DFT (LDA) predicts that MgZnCu in Imma has a density of 5.988 g/cm³, a mean distance to the nearest neighbour of 2.597 Å, a lattice constant a of 4.928 Å, a lattice constant b of 4.975 Å, a lattice constant c of 6.933 Å and a mean distance from the Zn site to its 12 nearest neighbours of 2.682 Å.
rev-vdW-DF2 gives Ag4Ga4SSe7 in Pm a density of 5.542 g/cm³, a mean distance to the nearest neighbour of 2.445 Å, a lattice constant a of 6.959 Å, a lattice constant b of 4.030 Å, a lattice constant c of 13.87 Å and a β of the conventional cell of 94.16 °.
DFT-PBEsol gives TaWN2 in P-6m2 a density of 15.73 g/cm³, a mean distance to the nearest neighbour of 2.194 Å, a lattice constant a of 2.887 Å, a lattice constant c of 5.743 Å and a mean distance from the W site to its 6 nearest neighbours of 2.188 Å.
DFT-PBEsol predicts that AlGaN2 in Pmc21 has a density of 4.745 g/cm³, a mean distance to the nearest neighbour of 1.905 Å, a lattice constant a of 3.148 Å, a lattice constant b of 5.441 Å, a lattice constant c of 5.097 Å and a mean distance from the Al site to its 4 nearest neighbours of 1.894 Å.
DFT-PBEsol predicts that Hf3Nb3Si2 in R32 has a density of 10.31 g/cm³, a mean distance to the nearest neighbour of 2.662 Å, a lattice constant a of 7.340 Å, a lattice constant c of 9.015 Å and a mean distance from the Hf site to its 14 nearest neighbours of 3.026 Å.
DFT-PBE predicts that Ru2Co2Cu3Al7 in P4mm has a density of 6.401 g/cm³, a mean distance to the nearest neighbour of 2.540 Å, a lattice constant a of 2.968 Å, a lattice constant c of 20.61 Å and a mean distance from the Co site to its first shell of neighbours of 2.636 Å.
DFT-PBE predicts that yttrium monoaluminate in R3 has a density of 4.415 g/cm³, a mean distance to the nearest neighbour of 1.988 Å, a lattice constant a of 5.198 Å and a lattice constant c of 15.80 Å. As measured, YAlO3 (orthorhombic, Pnma) has a density of 5.35 g/cm³ (single crystal, undoped).
DFT-PBEsol predicts that Ga2AlN2Sb in Imm2 has a density of 5.129 g/cm³, a mean distance to the nearest neighbour of 2.056 Å, a lattice constant a of 3.088 Å, a lattice constant b of 3.179 Å, a lattice constant c of 20.86 Å and a mean distance from the N site to its 4 nearest neighbours of 1.944 Å.
DFT-PBEsol gives zinc blende gallium(III) phosphide in F-43m a density of 4.167 g/cm³, a mean distance to the nearest neighbour of 2.353 Å, a lattice constant a of 5.435 Å and a mean distance from the P site to its 4 nearest neighbours of 2.353 Å. In experiments on it, the density is 4130 kg/m³, or 4.13 g/cm³ (cubic -43m) and a = 5.45 Å (zinc blende).
DFT (LDA) gives Co4B3 in C2/c a density of 8.109 g/cm³, a mean distance to the nearest neighbour of 1.930 Å, a lattice constant a of 6.194 Å, a lattice constant b of 4.811 Å, a lattice constant c of 7.503 Å and a β of the conventional cell of 100.7 °.
DFT (LDA) predicts that V2W3C2N3 in Pm has a density of 12.78 g/cm³, a mean distance to the nearest neighbour of 2.107 Å, a lattice constant a of 4.859 Å, a lattice constant b of 2.737 Å, a lattice constant c of 7.436 Å and a β of the conventional cell of 109.0 °.
DFT (LDA) predicts that CuAl in Pm-3m has a density of 6.001 g/cm³, a mean distance to the nearest neighbour of 2.534 Å, a lattice constant a of 2.926 Å and a mean distance from the Cu site to its 8 nearest neighbours of 2.534 Å. As measured, CuAl (η, C2/m) has a density of 5.31 g/cm³.
DFT-PBEsol gives Al2PSb in R3m a density of 3.502 g/cm³, a mean distance to the nearest neighbour of 2.446 Å, a lattice constant a of 4.099 Å, a lattice constant c of 20.20 Å and a mean distance from the Al site to its 4 nearest neighbours of 2.520 Å.
DFT (r2SCAN) predicts that β-ZrSi in Cmcm has a density of 5.623 g/cm³, a mean distance to the nearest neighbour of 2.591 Å, a lattice constant a of 3.773 Å, a lattice constant b of 9.945 Å, a lattice constant c of 3.756 Å and a shortest distance from Zr to another atom of 2.744 Å. As measured, ZrSi (Cmcm) has a = 3.752, b = 9.9, c = 3.749 Å (powder, Debye-Scherrer X-ray diffraction, on the paper's own axes). As measured, ZrSi (phase not stated) has a density of 5.56 g/cm³ (X-ray).
DFT-PBEsol predicts that Sn2C in I41/amd has a density of 7.790 g/cm³, a mean distance to the nearest neighbour of 2.299 Å, a lattice constant a of 4.990 Å, a lattice constant c of 8.541 Å and a mean distance from the C site to its 6 nearest neighbours of 2.433 Å.
DFT-PBEsol gives GaPb in C2/m a density of 9.546 g/cm³, a mean distance to the nearest neighbour of 2.963 Å, a lattice constant a of 11.22 Å, a lattice constant b of 3.418 Å, a lattice constant c of 5.409 Å and a β of the conventional cell of 111.7 °.